LaZnSb2 (space group P4/nmm) by MACE-MPA-0 (machine-learned potential) (remark: doubtful: it relaxed to a cell whose proportions differ from the given one's by over 8%; without LO-TO splitting) => highest Γ-point phonon frequency 162 cm^-1
cubic Li2LaSn (space group Fm-3m, #225) by PBE => density ρ 5.191 g/cm³, mean nearest-neighbor separation 3.044 Å, a-axis length 7.030 Å, Sn-site bond length averaged over the 8 nearest neighbours 3.044 Å
Al6PAs5 (space group Pm), -3% biaxial strain in the (001) plane by r2SCAN => CBM effective mass 0.30 m_0
Co2RuCu (space group P-6m2) by LDA => magnetization M 0.59 μB/atom
La3Sc (space group Imm2) by LDA => computed E_gap 0.00 eV
CuAu-ordered Ga2AsSb (space group P-4m2) by PET-OMAD-S (machine-learned potential) => VRH shear modulus G 32.72 GPa, E_VRH 81.60 GPa, c11 101.8 GPa, c12 19.75 GPa, c13 39.42 GPa, c33 82.86 GPa
NaCuH2S2 (space group Pccm) by PBE => a-axis length 4.840 Å, lattice constant b 6.538 Å, c 6.477 Å, density ρ 2.474 g/cm³, mean nearest-neighbor separation 1.778 Å
hexagonal Cd2SSe (space group P-6m2, #187) by PBEsol (remark: without LO-TO splitting) => highest Γ-point phonon frequency 212 cm^-1
tetragonal Mg2YCSb (space group P4/mmm, #123) by LDA => atomic volume 18.6 A^3/atom
CaPbTi2O6 (space group Pmm2) by PBE => θD^el 376.8 K
triclinic KLi2AuO2 (space group P1, #1) by MACE-MPA-0 (machine-learned potential) => atomic volume 16.0 A^3/atom
pyrophanite (manganese titanate), under biaxial strain of -4.5% in the (0001) plane by revTPSS => magnetization M 0.00 μB/atom
tetragonal CsNaPb2Br6 (space group P4/mmm, #123) by PBE (remark: doubtful: it includes the strain energy of another functional's geometry) => formation enthalpy -1.23 eV atom⁻¹
tetragonal Ta3SbSe10 (space group P4mm, #99) by r2SCAN+rVV10 (remark: doubtful: it includes the strain energy of another functional's geometry) => formation enthalpy -0.10 eV atom⁻¹
PdFePt2Ni4 (space group Pmmm) by PBEsol (remark: doubtful: it includes the strain energy of another functional's geometry) => formation enthalpy -0.10 eV atom⁻¹
trigonal MnCr2Co (space group P3m1, #156) by PET-OMat-S (machine-learned potential) (remark: without LO-TO splitting) => highest Γ-point phonon frequency 300 cm^-1
TaIrO4 (space group Pmmm) by PBEsol => computed E_gap 0.00 eV
hexagonal Cs3CuO (space group P63/mmc, #194), +1% uniaxial deformation along [1-100] by HSE06 => computed Eg (direct) 2.448 eV
Sc2AlBiO6 (space group R3), R3 order with 25% unlike pairs by PBE (remark: doubtful: it includes the strain energy of another functional's geometry) => total energy with respect to the R3 configuration with 100% unlike-atom pairs -26.29 meV per atom
HfTi2VO8 (space group Pm), +1.6% uniaxial strain along [100] by BLYP => magnetization M 0.08 μB/atom
NiCo2As2Cl2 (space group Cm), +1.5% shear strain between [010] and [001] by PBE => computed E_gap 0.00 eV
rhombohedral BaNi2As2O8 (space group R-3, #148) by PBE+U => maximum local spin moment 1.790 μ_B [measured: ordered moment 2 μB (for Ni, 4.2 K, neutron diffraction)]
hexagonal Pt2Si3 (space group P63/mmc, #194), under biaxial strain of -0.75% in the (0001) plane by revPBE => N(E) within ~0.2 eV of EF 0.307 states/eV per atom, strain energy 1.842 meV per atom, average in-plane stress (tensile positive) -2.358 GPa
monoclinic GeSi3C3Sn (space group C2, #5), under biaxial strain of +1.5% in the (001) plane by PBEsol0 => computed E_gap 1.56 eV